DFT results

| Compound | Symmetry | Case | Theory | Result | experiment |
|---|---|---|---|---|---|
| rhombohedral Sb2Se2Te | R3m | +1% isotropic strain within the (0001) plane | PET-OMat-S+D3(BJ) (machine-learned potential) | frequency of the lowest Γ-point optical mode (negative values denote imaginary frequencies) 50.62 cm⁻¹ | - |
| tetragonal lithium calcium germanate (Li2CaGeO4) | I-42m | -0.5% isotropic strain within the (001) plane | DFT (PBEsol) | frequency of the lowest Γ-point optical mode (negative values denote imaginary frequencies) 181.7 cm⁻¹; relative permittivity εr (electronic contribution, averaged over directions) 3.370 | - |
| tetragonal Pt2BC2 | I4/mmm | - | DFT (PBE) | frequency of the lowest Γ-point optical mode (negative values denote imaginary frequencies) -321.4 cm⁻¹ | - |
| ilmenite sodium antimonate | - | -1% isotropic strain within the (0001) plane | DFT (PBEsol) | frequency of the lowest Γ-point optical mode (negative values denote imaginary frequencies) 151.5 cm⁻¹; relative permittivity εr (electronic contribution, averaged over directions) 3.270; mean long-wavelength refractive index 1.808; refractive index difference ne − no -0.215 | unstrained NaSbO3 (R-3): refractive index = 1.75 (powder, commercial grade, about 95% pure), size of the birefringence = 0.21 (at 589 nm, optically negative, rotary compensator) |